DFT results

LDA (VWN) gives ordered In0.25Ga0.75Se0.5S0.5 (P3m1) a calculated widest band gap in the vicinity of the Fermi level of 0.538 eV and a calculated gap between the highest occupied and lowest unoccupied levels of 0.538 eV.

PBEsol gives a 2D form of Bi1 Sb1 Se1 Te2 (remark: doubtful) an electron affinity of 4.55 eV.

PBEsol predicts that the Hg2 In1(100) surface (I4/mmm) (3.7 Å thick layer) has a calculated Eg of 0.00 eV.

r2SCAN+rVV10 predicts that the Al2 Ni1 Rh1(110) surface (P4/mmm) (8.3 Å thick layer) has a density of states within about 0.2 eV of the Fermi energy of 0.436 states/eV per atom.

LDA predicts that N5 Sc3 Y2 (Immm) has a calculated gap between the highest occupied and lowest unoccupied levels of 0.000 eV.

r2SCAN+rVV10 predicts that a neutral vacant carbon site (site 2 of 2) in C1 Ta1 (P6_3mc) (supercell of 32 atoms) has a density of states within about 0.4 eV of the Fermi energy of 0.380 states/eV per atom.

optB88-vdW gives the ordered Ti0.5Zr0.5N(110) surface (P4/mmm) (8.8 Å thick layer) an E_vac − EF of 2.56 eV.

PBE+D3(BJ) predicts that a 2D form of ordered Mg0.5Cd0.5I2 (C2/m) (2-layer-thick film) has a cleaving energy of 0.23 J/m².

PBE+D3(BJ) gives the ordered Ge0.5Si0.5O2(010) surface (Cmmm) (12.3 Å thick layer) an ionization potential of 7.76 eV.

PBE predicts that ordered Si0.125Ge0.875 (P-43m) has an atomic volume of 23.5 A^3/atom.

r2SCAN predicts that Pb substituting for Sn in A15 V3Sn (Pm-3n) (12.5% Pb) (remark: doubtful) has a density of states within about 0.4 eV of the Fermi energy of 1.075 states/eV per atom.

rSCAN gives manganese substituting for lithium (site 1 of 2) in β-Li3PO4 (Pmn2_1) (x_Mn = 16.7%) (remark: doubtful: the cells may differ in a second way, such as a distortion that only some of them made, so their differences needn't come from the stated change) a calculated widest band gap in the vicinity of the Fermi level of 1.675 eV and a calculated gap between the highest occupied and lowest unoccupied levels of 0.971 eV. Experimentally, undoped Li3PO4 (γ, Pnma) has a band gap of 8.0 eV (single crystal).

r2SCAN predicts that a 2D form of Al5 Ga1 S3 Se3 (remark: doubtful) has an effective mass of electrons of 0.54 mₑ.

PBE predicts that a neutral vacant oxygen site (site 8 of 8) in ordered Zr0.25Ti0.75O2 (Pm) (24-atom cell, chemical potentials of the pure elements) (remark: doubtful: it includes the strain energy of another functional's geometry) has a defect formation enthalpy ΔHf of 5.17 eV.

r2SCAN gives the (101) surface of gamma-TiCu (P4/nmm) (8.3 Å film) an E_vac − EF of 4.36 eV.

WC predicts that the α-Al2O3(0001) surface (R-3c) (8.7 Å thick layer) (remark: doubtful: it includes the strain energy of another functional's geometry) has a surface energy γ of 2.03 J/m². As measured, Al2O3 (R-3c) has a mean surface energy of 1 J/m² (from equilibrium with liquid nickel, sessile drop).

PBE predicts that the (100) surface of HfSiTe (P4/nmm) (7.3 Å film) has an average nearest-neighbor distance of 2.658 Å, a height difference between the highest and lowest nuclei in the film of 5.731 Å and a smallest interatomic separation of 2.481 Å.

r2SCAN+D3(BJ) predicts that a 2D form of S1 Se1 Sn1 (Pm) (1 monolayer) (remark: doubtful) has an effective mass of electrons of 0.35 mₑ.

PBE+D3(BJ) gives a neutral Zr interstitial in HfZrS3Se (P3m1) (24-atom cell) a largest host-atom relaxation distance of 2.698 Å.

HSE06@PBE gives the Al2 As2 Ga1 P1(010) surface (Cm) (8.0 Å thick layer) an electron affinity of 3.86 eV.

rev-vdW-DF2 predicts that a neutral vacant selenium site (next to 6 Sb) in Ge1 Sb2 Se4 (R3m) (supercell of 28 atoms) has a mean radial shift ⟨Δr⟩ of the defect's first neighbours (negative if inward) of -0.132 Å and a largest host-atom relaxation distance of 0.178 Å.

PBEsol gives the Al1 Ru1(001) surface (P2_13) (4.8 Å thick layer) (remark: doubtful: it includes the strain energy of another functional's geometry) a surface energy γ of 2.17 J/m².

r2SCAN+D3(BJ) gives AgO (P42/mmc) a density of states within about 0.2 eV of the Fermi energy of 0.425 states/eV per atom and a Fermi velocity averaged over the Fermi surface of 3.650 10⁵ m/s.

r2SCAN gives O substituting for P in Al2NP (Cm) (under -2.25% of biaxial strain in the (10-10) plane (on the ordered crystal's own axes), 1 in 8) a calculated widest band gap in the vicinity of the Fermi level of 0.601 eV and a calculated gap between the highest occupied and lowest unoccupied levels of 0.000 eV.

PBE0 gives HfTiO4 (Pmc21) a calculated widest band gap in the vicinity of the Fermi level of 5.123 eV and a calculated gap between the highest occupied and lowest unoccupied levels of 5.123 eV. Experimentally, HfTiO4 (orthorhombic, Pbcn) has an optical gap of 3.42 eV (film, annealed, indirect allowed transition, XPS Hf:Ti 0.38:0.62, optical absorption).

PBE0@PBE gives the ordered Cd0.5Zn0.5S0.5Se0.5(11-20) surface (P3m1) (6.2 Å thick layer) a calculated direct band gap of 3.676 eV. Measurements on Cd0.5Zn0.5S0.5Se0.5 (wurtzite, P63mc) find a band gap of 2.45 eV (film, 300 K, optical transmission).

RPBE+D3 gives the Al1 Cu1(110) surface (P4/mmm) (6.0 Å thick layer) (remark: doubtful: it includes the strain energy of another functional's geometry) a surface energy γ of 1.64 J/m².

PBE predicts that the Ba1 C1 O3(100) surface (C2/m) (13.5 Å thick layer) has an ionization potential of 5.29 eV.

MACE-MPA-0 (machine-learned potential) gives lead substituting for aluminum (next to 4 Ag and 8 Al) in Ag1 Al3 (Cmmm) (on 1 of 24 sublattice sites) a substitution energy of 1.11 eV.

revPBE+D3(BJ)-ATM predicts that vanadium substituting for niobium in Mo1 Nb1 Se2 Te2 (P-6m2) (x_V = 25%) has a total spin moment ms of the cell of 1.718 Bohr magnetons and a largest single-site spin moment (m_max) of 0.943 Bohr magnetons.

SevenNet-l3i5 (machine-learned potential) predicts that Al3GaTeSeS2 (P1) has a bulk modulus B of 32 GPa.

GFN1-xTB (tight binding) gives antimony substituting for selenium (site 7 of 7) in ordered NbWS0.5Se3.5 (Pm) (x_Sb = 14.3%) a density of states within about 0.4 eV of the Fermi energy of 0.571 states/eV per atom.